First-principles data

Calculations on a 2D sheet of TlMoOCl₄ (C2, #5) (number of layers: 1) with HSE06 hybrid DFT yield a maximum local spin moment of 0.869 μB.
With GGA-PBEsol, we obtain for the (100) surface of CaMnOS (Cmc21) (9.4 Å film) (remark: not the ground state) a maximum local spin moment of 3.903 μB.
With r2SCAN meta-GGA, we obtain for CoNi4O8 (C2/m) a maximum local spin moment of 1.486 μB.
With DFT-LDA, we obtain for TiV3O8 (Pm) a maximum local spin moment of 1.160 μB.
With GAM, we obtain for M'-type gadolinium orthotantalate a maximum local spin moment of 6.764 μB.
Calculations on Ba2UMnS6 (Fm-3m) with PBEsol+SOC yield a maximum local spin moment of 3.720 μB and a largest magnitude of the atomic orbital moment μL of 0.526 μB.
With r2SCAN meta-GGA, we obtain for Zn on the Al site in cuprous aluminum tetrabromide (P4̄2c, #112) (1 out of 4) a maximum local spin moment of 0.182 μB.
Calculations on spinel GeCu₂O₄ with r2SCAN+rVV10 yield a maximum local spin moment of 0.689 μB. In experiments on it, the ordered moment is 0.89 μB (for Cu, roughly, at 2 K, by neutron diffraction, on a powder).
Calculations on VMgO₃ (Cmcm, #63) with TM yield a maximum local spin moment of 0.986 μB.
With r2SCAN+D3(BJ), we obtain for CuSr₂Ge₂O₇ (P4̄2₁m, #113) a maximum local spin moment of 0.703 μB.
With HSE06 hybrid DFT, we obtain for RuTl₂Cl₂Br₄ (C2/m, #12) a maximum local spin moment of 1.625 μB.
With HISS, we obtain for SnVS₄ (P2/c, #13) a maximum local spin moment of 1.101 μB.
Calculations on neutral interstitial O in PtRhFe₄ (F4̄3m, #216) (24-atom supercell) with HISS yield a maximum local spin moment of 3.359 μB.
Calculations on Mo on the P site in CuPN₂ (I4̄2d, #122) (25% Mo substitution) with SOGGA11-X (remark: doubtful: differences from other cells or methods may come from unequal k-meshes, smearings or other settings) yield a maximum local spin moment of 0.850 μB.
Calculations on a (11-20) film of NiF3 (about 10 Å thick, with H for the outermost F) with HSE06 hybrid DFT yield a maximum local spin moment of 1.078 μB.
With HISS, we obtain for the neutral Cr vacancy in Ag₃CrS₄ (I4̄2m, #121) (32-atom supercell) a maximum local spin moment of 2.180 μB.
Calculations on a 2D sheet of Mn₂PbBr₆ with r2SCAN+rVV10 yield a maximum local spin moment of 4.622 μB.
With HSE06 hybrid DFT, we obtain for the (100) face of IrCs₂FCl₅ (I4mm, #107) (film thickness 7.1 Å) a maximum local spin moment of 0.587 μB.
Calculations on NiBa₃O₄ (R3̄c, #167) with WC yield a maximum local spin moment of 1.246 μB.
With r2SCAN+rVV10, we obtain for IrRb₂CsO₄ (I4̄m2, #119) a maximum local spin moment of 0.781 μB.
With r2SCAN+rVV10, we obtain for K on the Ba site in La₂BaS₄ (I4̄2d, #122) (1 out of 4) a maximum local spin moment of 0.078 μB.
Calculations on S on the N site in FeBa₃N₃ (P6₃/m, #176) (1 out of 12) with HSE12s (remark: doubtful: the run may have ended in a false, metastable or unconverged electronic or spin state) yield a maximum local spin moment of 2.151 μB.
With GGA-PBEsol, we obtain for a (100) film of Ta4Cr (about 7 Å thick ({210} on the underlying cubic axes), with V for the outermost Ta) (remark: doubtful) a maximum local spin moment of 0.637 μB.
Calculations on the (010) surface of SrCrMn2F8 (Cmmm) (11.1 Å film) with r2SCAN meta-GGA (remark: not the ground state) yield a maximum local spin moment of 4.428 μB.